compound  symmetry  system  method  theoretical largest eigenvalue gap in the neighborhood of the Fermi level [eV]  theoretical HOMO-LUMO gap [eV]  experiment
RbCN4HO  P-1  -  WC  3.893  3.893  -
Cd5Zn3S8 (cadmium zinc sulfide)  P3m1  neutral zinc vacancy (site 3 of 3), simulation box of 48 atoms  r²SCAN  1.610  0.000  -
α-GeSe  Pnma  -  r²SCAN  1.041  1.041  band gap 1.0 eV (single crystal, optical absorption)
ReGe5N6O3  P1  long dopant–dopant distance  GGA-PBEsol  1.906  0.108  -